First-principles data

[r2SCAN+rVV10] (100) BaIrNiAs2 surface (I-4m2, No. 119), 8.0 Å thick film: calculated bandgap = 0.00 eV
[LDA] (10-10) Sc2ZrO surface (P63/mmc, No. 194), 8.2 Å thick film (remark: doubtful: it includes the strain energy of another functional's geometry): E_surf = 1.85 J m⁻²
[PBEsol] (11-20) TaSn2 surface (P6222, No. 180), 3.6 Å thick film: DOS near E_F (about ±0.2 eV) = 0.916 states/eV per atom
[PBEsol] Hf2ZrRhAu2Al3 (Amm2, No. 38), Sc substitutional on Zr, on 1 of 4 sublattice sites: DOS near E_F (about ±0.4 eV) = 0.569 states/eV per atom
[r2SCAN] (0001) A-type Sm2O3 surface, 5.8 Å thick film: magnetic moment per atom = 2.00 μB per atom
[optB88-vdW] Ti3NbGe8 (C222), Hf substituting for Nb, 1 in 4 (remark: doubtful: it includes the strain energy of another functional's geometry): substitution energy = -0.52 eV
[TASK] Ir2Ni5Ga (Fmmm), Ge substituting for Ga, 1 in 4: DOS near E_F (about ±0.4 eV) = 1.242 states/eV per atom
[rev-vdW-DF2] Pb2SnSe2Te (P-3m1, No. 164), I substitutional on Te, on 1 of 4 sublattice sites (remark: doubtful: it includes the strain energy of another functional's geometry): substitution energy = -0.24 eV
[r2SCAN] Sc4PdZnAl2 (R-3m, No. 166), neutral Zn-on-Sc antisite (next to 4 Al, 1 Pd and 3 Zn), supercell size: 32 atoms, reference: pure elements: formation energy E_f = 0.93 eV
[LDA] MnAlSi (I4mm), Bi substituting for Si, 1 in 16: M_tot per cell = 0.980 μ_B, highest spin moment of any atom = 0.180 μ_B
[HSE06] (10-10) MgZn5Se4Te2 surface (P31m, No. 157), 6.2 Å thick film: ionization energy = 6.49 eV
[PET-OMat-S (machine-learned potential)] (10-10) ScIrGa surface (P-62m, No. 189), 6.1 Å thick film: E_surf = 1.44 J m⁻²
[MS0] Ge2Bi2Se5 (P-3m1), sheet, 1 layer (remark: doubtful: it includes the strain energy of another functional's geometry): ΔE_f = -0.23 eV per atom
[HSE06] CaSn2O5 (Cmcm), neutral Sn vacancy, 48-atom cell: avg. 1NN radial relaxation around the defect (+ outward, − inward) = -0.085 Å, max. displacement of host atoms = 1.449 Å
[SCAN+rVV10] Rb4CdZnSn2 (C2/m, No. 12): calculated widest DOS gap near the Fermi level E_F = 0.412 eV, calculated occupied-unoccupied gap = 0.412 eV
[r2SCAN] BaZnS2 (P42/m): calculated bandgap = 2.77 eV
[SevenNet-0 (machine-learned potential)] YSc2Sb3 (I4/mmm, No. 139) (remark: without LO-TO splitting): top zone-centre optical mode = 161 cm⁻¹
[rMS-RPBEl] Ti3Pd5 (P4/mmm), W substituting for Pd (next to 5 Pd and 5 Ti), 1 in 20: DOS near E_F (about ±0.4 eV) = 0.806 states/eV per atom
[HSE06] K2HgSnSe4 (I-42m, No. 121): unit-cell parameter a = 8.190 Å, c-axis length = 7.060 Å, ρ = 5.003 g cm⁻³, average nearest-neighbour interatomic distance = 2.795 Å, shortest interatomic distance d_min = 2.546 Å [expt.: a = 8.068, c = 6.95 Å (diffraction); K2HgSnSe4 (tetragonal): density 5.237 g/cm³ (calculated from X-ray cell)]
[PET-MAD-S 1.6 (machine-learned potential)] Mg3Y3CuGe2 (P-62m): single-crystal elastic constant C44 = 64.28 GPa, ν_VRH = 0.194, isotropic aggregate V_P = 5.312 km s⁻¹, transverse wave speed c_T in a polycrystalline solid = 3.273 km s⁻¹, Debye temperature from elastic wave velocities = 385.9 K
[vdW-DF-C09] La4Cu2O (I4/mmm, No. 139), S substitutional on O, on 1 of 5 sublattice sites: DOS near E_F (about ±0.4 eV) = 0.856 states/eV per atom
[r2SCAN+rVV10] InSbGeTe4 (R3m, No. 160), free-standing 2D crystal, 1 ML (remark: doubtful): ionization energy = 4.90 eV
[r2SCAN] (001) alpha-cristobalite SiO2 surface (P41212, No. 92), 12.3 Å thick film: ionization energy = 8.35 eV [expt.: SiO2 (amorphous): ionisation energy 9.4 eV]
[rev-vdW-DF2] (100) BaMg2AgSi surface (I4mm, No. 107), 9.1 Å thick film: electron work function = 3.28 eV
[r2SCAN-L] CeRu2P2 (I4/mmm), neutral Ru vacancy, 25-atom cell, from the pure elements (remark: doubtful: it includes the strain energy of another functional's geometry): formation energy E_f = 1.04 eV
[HSE06] Ti3Au4 (I4/mmm, No. 139): calculated bandgap = 0.00 eV
[PBEsol] CaPt2Ga2 (I4/mmm, No. 139): DOS near E_F (about ±0.2 eV) = 0.430 states/eV per atom, G_Hill = 20.85 GPa, VRH Young's modulus = 58.82 GPa, single-crystal elastic constant C11 = 116.0 GPa, single-crystal elastic constant C12 = 95.68 GPa, single-crystal elastic constant C13 = 108.8 GPa
[HSE06] (001) Ba2Ag2S2Se surface (C2/m, No. 12), 11.9 Å thick film: ionization energy = 4.83 eV
[r2SCAN] Li2BaCaP2 (C2/m, No. 12): G_Hill = 34.59 GPa, VRH Young's modulus = 83.42 GPa, ν_VRH = 0.206, isotropic aggregate V_P = 5.443 km s⁻¹, transverse wave speed c_T in a polycrystalline solid = 3.313 km s⁻¹, Debye temperature from elastic wave velocities = 387.5 K
[r2SCAN] VNbMo2O10 (P4mm, No. 99), neutral interstitial Nb, 28-atom simulation cell: DOS near E_F (about ±0.4 eV) = 0.145 states/eV per atom, spin polarization P close to the Fermi level = 28.30 %, M_tot per cell = 2.967 μ_B, highest spin moment of any atom = 1.291 μ_B
[PET-OMAD-S (machine-learned potential)] (100) Ru3RhAl4 surface (I4/mmm, No. 139), 10.5 Å thick film: E_surf = 2.36 J m⁻²
[PET-OMAD-S (machine-learned potential)] Ca2Ag3In2 (C2/m): lowest optical-branch frequency at the BZ center (negative for an imaginary mode) = 48.49 cm⁻¹